compound & space group & case & theory & remark & result & experiment \\
\hline
AgSrAs & P63/mmc, No. 194 & ε = +2.4% along [1-100], all other strain components zero & DFT (LDA) & - & E_strain 5.333 meV/atom; axial stress under uniaxial loading (tensile positive) 3.278 GPa & - \\
MgGaInO4 & R3m, No. 160 & - & DFT (PBE) & without LO-TO splitting & top zone-centre optical mode 624 cm⁻¹ & - \\
Hg3SSeTe & Imm2, No. 44 & - & Stillinger-Weber (force field) & - & bulk modulus 51 GPa & - \\
ZnMnPCl & - & two-dimensional (2D) nanosheet & DFT (r2SCAN) & not the ground state & theoretical band gap 0.41 eV & - \\
Zn4PtFeMn2 & Pmmm, No. 47 & uniaxially strained by +2% along [100] & DFT (PBE) & - & net magnetic moment μ 1.05 Bohr magnetons per atom & - \\
BaGa2H2 & P-3m1 & +3% uniaxial strain along [0001], other dimensions held & vdW-DF-cx & - & density of electronic states g(E) within roughly 0.2 eV on either side of the Fermi level 0.056 states/eV per atom; E_strain 3.067 meV/atom; axial stress under uniaxial loading (tensile positive) 1.790 GPa & - \\
H2Hg2SiO5 & Imm2, No. 44 & - & MACE-MPA-0 (machine-learned potential) & doubtful: it relaxed to a cell whose proportions differ from the given one's by over 8% & volume 15.2 Å3/atom & - \\
HfSiO4 & F-43m & -0.8% biaxial strain in the (001) plane & SevenNet-l3i5 (machine-learned potential) & - & volume 23.3 Å3/atom & unstrained HfSiO4 (I41/amd): volume 10.73 Å³/atom (diffraction) \\
Ni16V6Si7 & Fm-3m, No. 225 & - & DFT (PBE) & - & maximum spin magnetic moment on a single atom 0.880 μ_B & - \\
Al3AgNi & P3m1, No. 156 & under biaxial strain of +3.6% in the (0001) plane, other dimensions fixed & DFT (PBE) & - & mean NN distance 2.494 Å; shortest Al–neighbor distance in the first coordination shell 2.373 Å; distance from Al to its farthest first-shell neighbor 3.023 Å & - \\
Ti2LaLiO6 & I-42m, No. 121 & external pressure of 3 GPa & PBEsol0 & - & theoretical band gap 4.31 eV & - \\
ZrSSe & - & two-dimensional (2D) nanosheet, +2% in-plane biaxial strain & hybrid DFT (HSE06) & - & theoretical Eg (direct) 2.110 eV & - \\
NbN & I41md & - & DFT (LDA) & - & volume 10.5 Å3/atom & NbN (Fm-3m): volume 10.52 Å³/atom (diffraction) \\
PbGe7 & Pmm2, No. 25 & - & GFN1-xTB (tight binding) & - & isotropic shear modulus μ (Hill approximation) 20.05 GPa; Hill Young's modulus EH 54.02 GPa & - \\
wurtzite InN & - & -0.5% biaxial strain parallel to (11-20) & SevenNet-l3i5+D3(BJ) (machine-learned potential) & without LO-TO splitting & top zone-centre optical mode 570 cm⁻¹ & InN (F-43m): highest zone-centre phonon 457 cm⁻¹ (film, Raman scattering) \\
MgGeN2 & P3m1, No. 156 & uniaxially strained by +0.8% along [0001] & r²SCAN+D3(BJ) & - & E_strain 0.595 meV/atom; axial stress under uniaxial loading (tensile positive) 2.174 GPa & - \\
body-centered cubic Mo & - & - & WC & - & density of electronic states g(E) within roughly 0.2 eV on either side of the Fermi level 0.624 states/eV per atom; mean carrier speed at the Fermi energy 8.035 10⁵ m/s; polarization-averaged intraband plasma energy 8.845 eV; ρ0λ averaged over transport directions 5.827 10⁻¹⁶ Ω m² & plasma energy 5.78 eV (from infrared Drude fit, optical); Mo (Im-3m): product of resistivity and mean free path 6.2 10⁻¹⁶ Ω m² (film, 295 K, by Fuchs' model, Fuchs-Sondheimer fit of resistivity against thickness) \\
Fe2K2RbO4 & Fdd2, No. 43 & - & PBE+U & - & volume 17.4 Å3/atom & - \\
Zn4SSe2Te & Aem2, No. 39 & - & DFT (PBE) & - & harmonic mean of the directional hole effective masses 0.254 m0; relative energy vs. I-4 ordering 1.124 meV/atom & - \\
GeSiCSn & R3m, No. 160 & - & DFT (r2SCAN) & doubtful: it includes the strain energy of another functional's geometry & enthalpy of formation 0.28 eV/atom & - \\
ScSi2NbO8 & I-4m2, No. 119 & - & MACE-MPA-0 (machine-learned potential) & without LO-TO splitting & top zone-centre optical mode 977 cm⁻¹ & - \\
HgMg2SeTe2 & I-4m2, No. 119 & +3.6% biaxial strain parallel to (001) & DFT (PBEsol) & without LO-TO splitting & top zone-centre optical mode 251 cm⁻¹ & - \\
InGaAsBi & Pmm2 & on the lattice of InGaAsSb & DFT (PBE) & doubtful & density of electronic states g(E) within roughly 0.2 eV on either side of the Fermi level 0.067 states/eV per atom & - \\
Ti3VSi4 & Pmmm, No. 47 & - & DFT (PBE) & doubtful: it includes the strain energy of another functional's geometry & enthalpy of formation -0.47 eV/atom & - \\
tetragonal TiPbO3 & P4mm, No. 99 & under biaxial strain of +1.6% in the (110) plane, other dimensions fixed & PBE+U & doubtful & me* 1.05 m0 & - \\
In3Te2S & P-3m1, No. 164 & - & WC & - & density of electronic states g(E) within roughly 0.2 eV on either side of the Fermi level 0.433 states/eV per atom & - \\
Al2PAs & Cm, No. 8 & uniaxially strained by +0.5% along [100] & MACE-MPA-0+D3(BJ) (machine-learned potential) & - & E_strain 0.224 meV/atom; axial stress under uniaxial loading (tensile positive) 0.668 GPa & - \\
Mg2AsBr & R3m, No. 160 & - & PBE+D3(BJ) & - & volume 28.0 Å3/atom & - \\
GeSb2S4 & R-3m & - & PET-OMat-S (machine-learned potential) & doubtful: it includes the strain energy of another functional's geometry & enthalpy of formation -0.01 eV/atom & - \\
NiMnPd2O4 & P2/m, No. 10 & - & DFT (PBEsol) & - & D_calc 7.624 g/cc; mean NN distance 1.935 Å; a-axis lattice constant 4.954 Å; unit-cell edge length b 2.859 Å; c-axis lattice parameter 6.216 Å; cell angle beta (conventional cell) 105.0 deg & - \\
GaTe & - & two-dimensional (2D) nanosheet & HSE06@PBE & - & theoretical Eg (direct) 2.315 eV & - \\
Ge3C2 & Imm2, No. 44 & external pressure of 4 GPa & optB86b-vdW & - & density of electronic states g(E) within roughly 0.2 eV on either side of the Fermi level 0.143 states/eV per atom & - \\